Simulation summary

trigonal HgZnSe2 in P3m1 (biaxial ε_∥ = +1.6%, (10-10) plane) was studied in DFT-r2SCAN (remark: doubtful: the gap is so narrow that the bands may be crossed or inverted), where its theoretical band gap E_g equals 0.11 eV.

monoclinic MgCdZn2Te4 in Cm was studied in PW91, where its theoretical band gap E_g equals 1.22 eV.

orthorhombic CdSnHg2Se4 in Pmmm (biaxial ε_∥ = -3%, (001) plane) was studied in DFT-PBEsol, where its theoretical band gap E_g equals 0.00 eV.

Within HSEsol, monoclinic BiSb3Se4Te2 in Pm (biaxial ε_∥ = -1.5%, (001) plane) is found to have a theoretical band gap E_g of 0.55 eV.

monoclinic TaNbO5 in Pm was studied in GW (G0W0@PBE), where its theoretical band gap E_g equals 3.23 eV.

Within DFT (LDA), cubic LiTl in Fd-3m (constrained to the LiCd lattice) is found to have a theoretical band gap E_g of 0.00 eV.

Cu2InAlTe4 in I-4 was studied in BLYP+D3, where its theoretical band gap E_g equals 0.52 eV.

trigonal MgZnO2 in P3m1 (at a pressure of 4 GPa) was studied in HSE06@PBE, where its theoretical band gap E_g equals 3.69 eV. In the lab, Mg0.5Zn0.5O (alloy) shows a band gap of 4.5 eV (film, metastable solid solution).

Within DFT-PBEsol, GaInN2 in C2/m (on the lattice of ScInN2) is found to have a theoretical band gap E_g of 0.00 eV. When In0.5Ga0.5N (alloy, wurtzite, P63mc) is measured, the band gap is 1.75 eV (film, 295 K, optical absorption).

orthorhombic PbZnAsI in Pmm2 was studied in DFT-PBEsol, where its theoretical band gap E_g equals 0.00 eV.

Ga2Al3Sb5 in Cm (-4.5% biaxial strain in the (001) plane, other dimensions held) was studied in DFT-PBE, where its theoretical band gap E_g equals 0.68 eV.

Within DFT-HSE06, monoclinic Sn4S2TeSe in Pm is found to have a theoretical band gap E_g of 0.84 eV.

A sheet of MgCl2 was studied in HSE06@PBE, where its theoretical band gap E_g equals 7.49 eV.

trigonal TiSiC2 in P3m1 (biaxial ε_∥ = -1.2%, (0001) plane) was studied in DFT-HSE06, where its theoretical band gap E_g equals 1.64 eV.

Within B3LYP, marcasite-type RuSb2 in Pnnm (biaxial ε_∥ = +2.4%, (001) plane) is found to have a theoretical band gap E_g of 1.10 eV. Experimentally, unstrained RuSb2 (orthorhombic marcasite-type, Pnnm) has a band gap of 0.29 eV (single crystal, electrical resistivity).

Within PBEsol0, rhombohedral ScAlIn2O6 in R3 (-3% axial strain in the [0001] direction) is found to have a theoretical band gap E_g of 4.85 eV.

Within DFT-PBEsol, AgMo3 in P4/mmm is found to have a theoretical band gap E_g of 0.00 eV.

Within HSEsol, β-MoSi2 in P6222 (biaxial ε_∥ = +3%, (0001) plane) is found to have a theoretical band gap E_g of 0.56 eV.

fluorite CaF2 was studied in DFT-HSE06, where its theoretical band gap E_g equals 9.45 eV. Measurements on it find a band gap of 12.0 eV (fluorite).

Within HSE06@PBE, monoclinic GeSi2N4 in P21/m (biaxial ε_∥ = +2%, (001) plane) is found to have a theoretical band gap E_g of 5.15 eV.

Within SCAN, orthorhombic Mg3FeSi2O8 in Pmc21 (+2.25% axial strain in the [010] direction) is found to have a theoretical band gap E_g of 1.37 eV.

CdZnW2O8 in P2 (-1.2% uniaxial strain along [100]) was studied in PBE0@PBE, where its theoretical band gap E_g equals 5.38 eV.

orthorhombic AsTaO4 in Cmmm was studied in HSE06@PBE, where its theoretical band gap E_g equals 2.18 eV.

Within DFT-PBEsol, chalcopyrite-type ZnGeP2 (uniaxial ε_[001] = +1.5%, ε_⊥ = 0) is found to have a theoretical band gap E_g of 1.12 eV. Experimentally, unstrained ZnGeP2 (chalcopyrite, I-42d) has a band gap of 2.2 eV (298 K).